Simulation summary

compound, symmetry, system, experiment, method, calculated energy gap [eV]
BiBrCaS2, C2/m, +3% (010) biaxial strain, -, RS-DDH+SOC, 2.65
In2Ga3As4P, I-4m2, -, -, DFT (PBEsol), 0.15
rhombohedral GaLaO3, R-3c, -1% strain applied along the [0001] axis, "unstrained GaLaO3 (orthorhombic perovskite, Pnma): band gap = 4.4 eV", HSE06 hybrid DFT, 5.47
Cu2GeMgSe3Te, Cm, fixed MgCu2SiSe3Te cell, -, HSEsol+SOC, 1.15
Sn3Se2 (tin selenide), I4/mmm, -, -, HISS, 0.00
Sc3AlN4, C2/m, -, -, HSE06 hybrid DFT, 1.36
Mo2PSi, Pmn2_1, -, -, HSE06 hybrid DFT, 0.00
Ru2NiPdP2, P-4m2, -, -, BEEF-vdW, 0.00
MgPtSi, P4/nmm, -, "MgPtSi (phase not stated): band gap = 0 eV (a metal, no gap)", OFR2, 0.00
H2PbS, Cm, -, -, DFT-LDA, 1.42
delafossite CuInO2, R-3m, -, -, RS-DDH, 2.03
Cd3GaIn2P3Se3, Cm, -, -, DFT (PBEsol), 0.53
K2ZnO2 (potassium zinc oxide), I4/mmm, -, -, DFT-LDA, 1.95
InPS4, I222, -, InPS4 (I-4): band gap = 3.44 eV, GW (G0W0 from r²SCAN), 3.77
Ca2GaSn intermetallic, Amm2, -, -, HSE06 hybrid DFT, 0.00
ZnNiSb (zinc nickel antimonide), F-43m, -, -, DFT-LDA, 0.00
Mg4RhAg intermetallic, P4/mmm, 4.5 GPa, -, HSE06 hybrid DFT, 0.00
CdHgSSe3Zn2, Cm, -, -, r²SCANh, 1.32
V3PdN (vanadium palladium nitride), Pm-3m, -, -, HSE12s, 0.00
ZrTi2Co6Ge3 (zirconium titanium cobalt germanide), Immm, -, -, DFT (PBEsol), 0.00
Na2PtSe2, Cmc21, -, -, evGW@r²SCAN, 2.36
NbMo2Ru9 intermetallic, P-3m1, -, -, r²SCAN+rVV10, 0.00
NbNi2Si2 (niobium nickel silicide), I4/mmm, -, -, vdW-DF2, 0.00
As2S3, Pnma, -, "As2S3 (amorphous): optical gap = 2.41 eV (295 K, Tauc plot)", HSE06+D3(BJ), 1.82